DFT results

ZrCoPt2, (100) thin film, ~8 Å thick ({110} of the parent tetragonal lattice); PBEsol+DMFT; maximum PM-phase persistent d-shell moment: 1.794 Bohr magnetons; largest equal-time local magnetic moment of any d shell: 1.940 Bohr magnetons
RhPt3 (I4/mmm, #139), (100)-oriented surface, 9.7-Å-thick slab; r²SCAN+SOC (remark: doubtful: it includes the strain energy of another functional's geometry); surface energy σ: 2.2 J m⁻²
InAlBSb3 (Imm2, #44), neutral antimony on the aluminum site (Sb_Al), 30-atom host supercell; hybrid DFT (HSE06); near-Fermi-level density of states (DOS, window half-width ≈ 0.4 eV): 0.195 states/eV per atom
Y6FeSn2 (P-62m, #189), (10-10)-oriented surface, 7.0-Å-thick slab; hybrid DFT (HSE06); theoretical band-gap energy: 0.0 eV
Sn2TeS6 (P-31m, #162), 2D sheet, 1 monolayer; PET-OMat-S+D3(BJ) (machine-learned potential); formation energy from the elements: -0.3 eV atom⁻¹
RbSO2H (C2/m), N substituting for O (site 2 of 3), 1 in 16; hybrid DFT (HSE06); substitutional energy: 5.0 eV
AgCoF4 (Cmmm, #65), (010)-oriented surface, 7.2-Å-thick slab; DFT-PBEsol (remark: not the ground state); surface energy σ: 0.2 J m⁻²
CuAg5Sn2Sb2 (Pm); DFT (r2SCAN); atomic volume: 21 Å³ per atom
Ga2Al (P4/mmm, #123); DFT-PBEsol; atomic volume: 18 Å³ per atom
Cs2MgI4 (I4/mmm, #139); hybrid DFT (HSE06); theoretical largest energy gap near the Fermi level: 3.524 eV; theoretical energy separation between the highest filled and lowest empty states: 3.524 eV
NaAlP2Se6 (C2), sheet, 1 layer; rVV10; formation energy from the elements: -0.4 eV atom⁻¹
Ga4Al4Se7S (P3m1, #156), neutral selenium vacancy (V_Se) (site 7 of 7), 48-atom host supercell; rVV10; theoretical largest energy gap near the Fermi level: 0.490 eV; theoretical energy separation between the highest filled and lowest empty states: 0.490 eV
NbMoS2Se2 (C2/m, #12); rVV10; formation energy from the elements: -0.9 eV atom⁻¹
Rb2AsOF5 (I4mm); revTPSS (remark: doubtful: it includes the strain energy of another functional's geometry); formation energy from the elements: -2.3 eV atom⁻¹
BAs, (110) thin film, ≈12 Å thick, As → N substitution at the outermost As sites; hybrid DFT (HSE06); theoretical band-gap energy: 0.6 eV
BaCu2O2 (I41/amd), Mn substituting for Cu, 1 in 12; r²SCAN+rVV10 (remark: doubtful: it includes the strain energy of another functional's geometry); substitutional energy: -0.3 eV
Sr2CuO2At (R-3m, #166); DFT (r2SCAN); theoretical largest energy gap near the Fermi level: 2.675 eV; theoretical energy separation between the highest filled and lowest empty states: 2.675 eV
RuO2 (C2/m, #12), (100)-oriented surface, 13.8-Å-thick slab; DFT (r2SCAN); avg. NN distance rNN: 1.922 Å; film thickness (nucleus to nucleus): 13.24 Å; closest atom–atom distance: 1.885 Å
ZnGa2SnN4 (Pmm2, #25); hybrid DFT (HSE06); theoretical largest energy gap near the Fermi level: 1.084 eV; theoretical energy separation between the highest filled and lowest empty states: 1.084 eV
Zr3Fe (P4/mmm, #123); DFT (r2SCAN); theoretical band-gap energy: 0.0 eV
Zr2Co3Si4 (Cmce, #64); PET-OMat-S (machine-learned potential) (remark: without LO-TO splitting); highest Γ-point phonon frequency: 417 cm^-1
Ca2Pd2Ag (C2/m, #12), copper on the silver site (Cu_Ag), on 1 of 6 sublattice sites; r²SCAN+D3(BJ); near-Fermi-level density of states (DOS, window half-width ≈ 0.4 eV): 0.326 states/eV per atom
Ge3Si11 (Cm, #8), neutral silicon on the germanium site (Si_Ge) (site 3 of 3), 28-atom host supercell, Si-rich regime; PET-MAD-S 1.6 (machine-learned potential); energy of formation: 0.0 eV
Ba2Nb5O9 (P4/mmm, #123); DFT-PBEsol; unit cell dimension a: 4.151 Å; lattice parameter c: 12.17 Å; vs experiment: a = 4.17, c = 12.228 Å (diffraction)